First-principles data

With BLYP, we obtain for tetragonal ytterbium phosphate (YbPO4) (space group No. 141) a cell volume per atom of 12.4 Å³ per atom. As measured, YbPO4 (I41/amd) has a volume of 11.52 Å³/atom (diffraction).
With HSE06 hybrid DFT, we obtain for tetragonal BaMn2P2 (space group No. 139) a cell volume per atom of 22.2 Å³ per atom. Measurements on it find a volume of 21.29 Å³/atom (diffraction).
With rVV10, we obtain for inverse spinel cobalt gallate (space group No. 74) a cell volume per atom of 10.8 Å³ per atom.
Calculations on SrFe12O19 (space group P63/mmc) with PBE+D3 (remark: D3 may have made this false) yield a cell volume per atom of 10.5 Å³ per atom. In experiments on it, the volume is 10.39 Å³/atom (diffraction).
Calculations on malayaite (CaSnSiO5) with optB88-vdW yield a cell volume per atom of 12.4 Å³ per atom. In experiments on it, the volume is 12.17 Å³/atom (diffraction).
Calculations on trigonal Pt2Al3 (space group No. 164) with HSE06 hybrid DFT yield a cell volume per atom of 15.9 Å³ per atom.
Calculations on A15 Zr3Au (space group Pm-3n) with PET-OMat (a learned potential that was trained on PBE), at its own relaxed structure and not DFT's yield a cell volume per atom of 21.2 Å³ per atom. Measurements on it find a volume of 20.64 Å³/atom (diffraction).
Calculations on rock-salt LaSe (space group Fm-3m) with r²SCAN+D4 yield a cell volume per atom of 28.2 Å³ per atom. Experimentally, it has a volume of 27.82 Å³/atom (diffraction).
With vdW-DF3-opt2, we obtain for defect chalcopyrite zinc gallium selenide (space group No. 82) a cell volume per atom of 24.0 Å³ per atom.
Calculations on Ag2GeS3 (space group Cmc21) with revPBE+D3 yield a cell volume per atom of 21.4 Å³ per atom. In experiments on it, the volume is 22.06 Å³/atom (diffraction).
With DFT (PBEsol), we obtain for PbCu2O2 (space group C2/c) a cell volume per atom of 14.6 Å³ per atom. When it is measured, the volume is 15.08 Å³/atom (diffraction).
With LAK, we obtain for spinel Er2CdS4 a cell volume per atom of 25.5 Å³ per atom. When it is measured, the volume is 24.42 Å³/atom (diffraction).